orthorhombic CrB by vdW-DF3-opt2 => atomic volume 8.2 Å3/atom; vs expt.: volume = 8.50 Å³/atom (diffraction)
HoVO4 in I41/amd by LAK => C33 312 GPa, C44 47.9 GPa, C66 21.0 GPa; vs expt.: C33 = 310.5 GPa, C44 = 48.5 GPa, C66 = 16.1 GPa
L10 IrNb by PBE0 => C33 519 GPa, C44 134 GPa, C66 44.5 GPa
L12 Rh3Zr by r2SCAN+rVV10 => E_f -0.74 eV/atom
Rh2Sm in Fd-3m by r2SCANh (remark: 4f moments left out) => magnetic moment 0.00 μB/atom; vs expt.: saturation moment per atom = 0.177 μB (cubic Laves)
IrSb3 in Im-3 by HSE => computed band gap 0.73 eV
CsGeI3 in R3m, geometry optimized at the r²SCAN+rVV10 level by evGW0 => computed band gap 1.51 eV; vs expt.: band gap = 1.6 eV
calcite-type FeCO3 by BLYP (remark: of the electrons alone, at long wavelengths) => index of refraction 2.31, birefringence 0.443; vs expt.: refractive index = 1.789 (calcite type, geometric mean of ordinary (twice) and extraordinary indices), size of the birefringence = 0.24 (siderite, at 589 nm)